First-principles data

Compound & Symmetry & System & experiment & Theory & Remark & Result \\
\hline
platinum nickel silicide PtNi$_2$Si$_4$ & R$\bar{3}$m & at 3 GPa & - & r2SCAN meta-GGA & - & cell volume per atom 13 Å3/atom \\
In3Al2As2Bi3 & Imm2 & - & - & r2SCAN meta-GGA & without LO-TO splitting & maximum zone-center phonon frequency (no LO-TO splitting) 314 1/cm \\
orthorhombic zinc silicon nitride & Pna2$_1$ & - & ZnSiN2 (Pna21): refractive index 2.205 (film, at 676.4 nm, along c, TE max guided mode, assumed to be n_z) & DFT (PBEsol) & - & lowest q = 0 optical phonon frequency ν$_{opt}$ (minus sign if imaginary) 141.2 1/cm; ε$_∞$ (isotropic average) 5.200; zero-frequency electronic refractive index (directional average) 2.280 \\
Ba$_3$SiO$_5$ (tribarium silicate) & I4/mcm & - & - & SevenNet-0+D3(BJ) (machine-learned potential) & - & E$_{form}$ -3.0 eV atom⁻¹ \\
magnesium zinc telluride Mg$_4$ZnTe$_5$ & R3m & - & - & PET-MAD-S 1.6 (machine-learned potential) & - & E$_{form}$ -1.0 eV atom⁻¹ \\
L12 CrPt3 & Pm-3m & +1.5% biaxial strain in the (001) plane & - & HSE06 hybrid DFT & without LO-TO splitting & maximum zone-center phonon frequency (no LO-TO splitting) 197 1/cm \\
Cd$_5$S$_2$Se$_2$Te & R3m & - & - & PET-OMat-S (machine-learned potential) & - & shear modulus (VRH average) 24.86 GPa; Young's modulus (Voigt–Reuss–Hill average) 65.49 GPa; elastic stiffness constant C$_{11}$ 90.30 GPa; elastic stiffness constant C$_{12}$ 44.51 GPa; elastic stiffness constant C$_{13}$ 43.36 GPa; elastic stiffness constant C$_{33}$ 94.85 GPa \\
ZnTlAlSeTe$_3$ & P1 & - & - & r2SCAN meta-GGA & without LO-TO splitting & maximum zone-center phonon frequency (no LO-TO splitting) 332 1/cm \\
beta-MoB & Cmcm & -1.6% biaxial strain in the (001) plane & - & HSE06 hybrid DFT & - & mean density of states in a window of roughly ±0.2 eV centred on E$_F$ 0.324 states/eV per atom; average electron speed at the Fermi level 7.730 10⁵ m/s; energy relative to the unstrained structure 11.61 meV atom⁻¹; average in-plane normal stress (+ tensile, − compressive) -11.80 GPa \\
Ga$_3$Al$_3$TeSe$_2$S$_3$ & P31m & - & - & r2SCAN+D3(BJ) & - & lowest q = 0 optical phonon frequency ν$_{opt}$ (minus sign if imaginary) 68.10 1/cm \\
KRbRuO$_2$Cl$_4$ & I$\bar{4}$m2 & - & - & DFT (PBEsol) & - & ε$_∞$ (isotropic average) 3.134; zero-frequency electronic refractive index (directional average) 1.770 \\
Ti-Bi compound Ti$_2$Bi & I4/mmm & +3% biaxial strain in the (100) plane, other dimensions held & - & HISS & - & average in-plane normal stress (+ tensile, − compressive) 7.040 GPa \\
In$_2$Al$_2$PSb$_2$As & C2 & - & - & HSE06 hybrid DFT & - & crystal density 4.724 g/cm^3; mean nearest-neighbor separation 2.525 Å; cell length a 8.566 Å; unit-cell parameter b 12.10 Å; lattice constant c 6.056 Å; lattice angle β of the conventional cell 134.8 ° \\
TlCoCl3 & P63/mmc & -1.6% biaxial strain in the (10-10) plane & - & PET-OMat-S (machine-learned potential) & without LO-TO splitting & maximum zone-center phonon frequency (no LO-TO splitting) 257 1/cm \\
sodium aluminum telluride NaAlTe$_2$ & P$\bar{4}$m2 & - & - & HSE12s & - & calculated minimum vertical band gap 2.011 eV \\
NaAg$_3$Cl$_3$Br & P4/mmm & - & - & r2SCAN+D3(BJ)-ATM & - & low-frequency dielectric constant 10 \\
Mo-Ta-W compound MoTaW$_4$ & Cmmm & - & - & optB88-vdW & - & cell volume per atom 16 Å3/atom \\
Ga2O3 & R3m & - & Ga2O3 (β, C2/m): thermal conductivity 21 W/(m K), thermal conductivity 0.2 W/(cm K) & DFT (PBEsol) & - & lowest q = 0 optical phonon frequency ν$_{opt}$ (minus sign if imaginary) 126.2 1/cm; average lattice thermal conductivity at 300 K 7.909 W/(m·K); κ$_{ph}$(300 K) perpendicular to the c axis 7.909 W/(m·K); κ$_{ph}$ ∥ c at 300 K 7.908 W/(m·K); mean κ$_{lat}$ of the monoisotopic crystal at T = 300 K 7.949 W/(m·K) \\
MgS (magnesium sulfide) & F$\bar{4}$3m & - & MgS (Fm-3m): volume 17.61 Å³/atom (diffraction) & r2SCAN meta-GGA & - & cell volume per atom 23 Å3/atom \\
TaTiZnGa & I-4m2 & on the lattice of ZrTiZnGa & - & DFT (PBEsol) & - & phonon-limited in-plane resistivity ρ$_{ab}$ at 300 K 19.93 μΩ-cm; c-axis electron-phonon resistivity at 300 K 62.38 μΩ-cm; electron-phonon coupling strength λ 0.421; 300 K electron mean free path 5.454 nm \\
Ba-Ca-Mg compound BaCaMg & P4/nmm & - & - & r2SCAN meta-GGA & - & ρ(300 K) 42 μΩ-cm \\
Ge$_2$BiSbSe$_5$ & Cm & - & - & optB86b-vdW & doubtful: the gap is so narrow that the bands may be crossed or inverted & calculated VBM–CBM gap 0.1 eV \\
Ti-Ru-Al compound Ti$_2$Ru$_3$Al & P4/mmm & - & - & PBEsol+SOC & - & mean density of states in a window of roughly ±0.2 eV centred on E$_F$ 0.432 states/eV per atom \\
Mg$_2$Cd$_3$STe$_4$ & R3m & - & - & PET-OMAD-S (machine-learned potential) & - & shear modulus (VRH average) 13.20 GPa; Young's modulus (Voigt–Reuss–Hill average) 35.73 GPa; elastic stiffness constant C$_{11}$ 61.93 GPa; elastic stiffness constant C$_{12}$ 31.54 GPa; elastic stiffness constant C$_{13}$ 27.70 GPa; elastic stiffness constant C$_{33}$ 68.20 GPa \\
Be1 Cd1 Ge1 O1 S3 & P1 & - & - & r2SCAN meta-GGA & - & cell volume per atom 19 Å3/atom \\
CsKGaInCl$_6$ & R3 & - & - & r2SCAN meta-GGA & - & low-frequency dielectric constant 15 \\
Cs3Rb2AuSb2 & R-3m & - & - & GW (G0W0@PBEsol) & - & calculated minimum vertical band gap 1.977 eV \\
copper tin lead telluride Cu$_4$SnPbTe$_6$ & Cm & - & - & HSEsol+SOC & - & mean density of states in a window of roughly ±0.4 eV centred on E$_F$ 0.136 states/eV per atom \\
RbAuSe2 & P4/mbm & - & - & r2SCAN meta-GGA & - & low-frequency dielectric constant 9 \\
MgCd3S2Se2 & R3m & at 1.5 GPa & - & r2SCAN meta-GGA & - & cell length a 4.169 Å; lattice constant c 41.04 Å; crystal density 4.707 g/cm^3; mean nearest-neighbor separation 2.541 Å; shortest S nearest-neighbour distance 2.495 Å; maximum distance from S to its first-shell neighbors 2.540 Å \\
barium strontium niobium oxide Ba$_3$SrNb$_2$O$_9$ & P$\bar{3}$m1 & +3% uniaxial strain along [11-20] & - & r2SCAN meta-GGA & - & energy relative to the unstrained structure 6.461 meV atom⁻¹; longitudinal stress in uniaxial tension (+) or compression (−) 4.365 GPa \\
Pt-Ir-Zn compound Pt$_2$IrZn & Cmmm & - & - & PET-OMat-S (machine-learned potential) & - & shear modulus (VRH average) 95.22 GPa; Young's modulus (Voigt–Reuss–Hill average) 251.1 GPa; Poisson's ratio from the Hill-averaged bulk and shear moduli 0.318; longitudinal sound velocity v$_l$ (polycrystalline) 4.441 km s⁻¹; aggregate shear-wave velocity V$_S$ 2.293 km s⁻¹; θ$_D$^el 311.0 K \\